formula  symmetry  theory  remark  computed E<sub>g</sub> [eV]  experimental value
cristobalite-type BPO4  I-4  GW (G0W0@r2SCAN)  -  11.25  -
Rb3PrAc2Se6  C2/m  r2SCAN+rVV10  4f levels left out  2.57  -
InGaN2  Pmc21  GW (G0W0@r2SCAN)  -  1.65  In0.5Ga0.5N (alloy, wurtzite, P63mc): band gap = 1.75 eV (film, 295 K, optical absorption)
BaCu<sub>2</sub>F<sub>8</sub>  C2, no. 5  GW (G0W0@r2SCAN)  -  2.92  -
Rb<sub>2</sub>Tb<sub>2</sub>PuS<sub>6</sub>  C2/m, no. 12  hybrid DFT (HSE06)  4f levels left out  2.15  -
La3CuSnSe7  P63  hybrid DFT (HSE06)  -  2.18  -
Na<sub>2</sub>Ba(SeO<sub>3</sub>)<sub>2</sub>  P-1, no. 2  hybrid DFT (HSE06)  -  5.70  -
Au<sub>4</sub>In<sub>2</sub>BiSb  I4/mmm, no. 139  hybrid DFT (HSE06)  -  0.00  -
Dy$_3$K$_3$S$_8$U  R-3m, No. 166  hybrid DFT (HSE06)  4f levels left out  2.74  -
CrW<sub>3</sub>S<sub>8</sub>  P-6m2, no. 187  hybrid DFT (HSE06)  -  0.00  -
ScPuBr<sub>5</sub>  P2<sub>1</sub>/m, no. 11  hybrid DFT (HSE06)  -  0.40  -
Ba<sub>3</sub>Ga<sub>4</sub>Sn<sub>4</sub>  Immm, no. 71  DFT (r2SCAN)  -  0.00  -
NaSbS<sub>2</sub>  C2/m, no. 12  hybrid DFT (HSE06)  -  0.87  NaSbS2 (monoclinic, C2/c): band gap = 1.73 eV (powder, 300 K, UV-Vis diffuse reflectance)
Ag<sub>2</sub>PSe<sub>4</sub>  Cmcm, no. 63  hybrid DFT (HSE06)  -  0.00  -
RbIrSbO6  P312  hybrid DFT (HSE06)  -  1.74  -
SrPt<sub>2</sub>Ge<sub>2</sub>  I4/mmm, no. 139  DFT (r2SCAN)  -  0.00  -
C5H12N2O3  P2/c  hybrid DFT (HSE06)  -  6.96  -
PaH<sub>2</sub>I<sub>2</sub>  R-3m, no. 166  hybrid DFT (HSE06)  -  1.31  -
Na<sub>2</sub>Li<sub>2</sub>SeS  P4mm, no. 99  hybrid DFT (HSE06)  -  3.71  -
CsPuHCl<sub>6</sub>  P1, no. 1  r2SCAN+rVV10  -  1.19  -
ZrMnPd6  P4/mmm  DFT (r2SCAN)  -  0.00  -
Eu3P6O6N8  P-3  hybrid DFT (HSE06)  -  3.59  -
TlPb<sub>8</sub>O<sub>4</sub>Br<sub>9</sub>  P4/n, no. 85  hybrid DFT (HSE06)  -  3.70  -
CuMg<sub>2</sub>V<sub>2</sub>O<sub>8</sub>  P2<sub>1</sub>/c, no. 14  hybrid DFT (HSE06)  -  3.38  -